Calculated properties

Mg2B24C (space group P-4n2)
functional: r2SCAN meta-GGA
ε(0): 10.2

BaHI (space group P4/nmm)
functional: r2SCAN meta-GGA
ε(0): 9.6

Ba3Ce2O7 (space group Cmc21)
functional: r2SCAN meta-GGA
ε(0): 25.6

Na2HfO3 (space group C2/m)
functional: r²SCAN+rVV10
ε(0): 11.8

Dy3GaO6 (space group Cmc21)
functional: r2SCAN meta-GGA
ε(0): 13.3

zeta-V2O5 (space group C2/m)
functional: r2SCAN meta-GGA
ε(0): 21.2
measured: V2O5 (Pmmn): static permittivity = 14

Hf3Cl10 (space group P-1)
functional: r²SCAN+rVV10
ε(0): 6.8

KCuZnS2 (space group I-4m2)
functional: r²SCAN+rVV10
ε(0): 10.7

CsLu(CO3)2 (space group I-4m2)
functional: HSE06 hybrid DFT
ε(0): 7.4

MgHfF6 (space group R-3)
functional: r²SCAN+rVV10
ε(0): 5.9

Lu3In3SiF22 (space group R-3)
functional: r2SCAN meta-GGA
ε(0): 5.5

KScS2 (space group R-3m)
functional: r2SCAN meta-GGA
ε(0): 13.0

RbLiTiO3 (space group Cmcm)
functional: DFT (PBEsol)
ε(0): 13.8

VO2(ClO2) (space group Cc)
functional: r²SCAN+rVV10
ε(0): 9.3

Rb2AuAs (space group Cmcm)
functional: r²SCAN+rVV10
ε(0): 10.6

Na5Si(PO4)3 (space group R32)
functional: r2SCAN meta-GGA
ε(0): 10.0

BiSbSe2I2 (space group P21/m)
functional: r²SCAN+rVV10
ε(0): 57.3

Rb2GeIBr3 (space group Cm)
functional: r²SCAN+rVV10
ε(0): 32.4

monoclinic AlNbO4 (space group C2/m)
functional: DFT (PBEsol)
ε(0): 12.9
measured: static permittivity = 12 (ceramic, at microwave frequency)

LiTlRe2O8 (space group P-3)
functional: r²SCAN+rVV10
ε(0): 7.5

MgGeO3 (space group Pna21)
functional: r2SCAN meta-GGA
ε(0): 33.2
measured: MgGeO3 (Pbca): static permittivity = 6.8 (polycrystal, microwave dielectric measurement)

Te2O3F2 (space group P-1)
functional: r²SCAN+D4
ε(0): 14.1

Bi8GaB23S48 (space group P1)
functional: r²SCAN+rVV10
ε(0): 8.5

FeSbS (space group P21/c)
functional: r2SCAN meta-GGA
ε(0): 33.8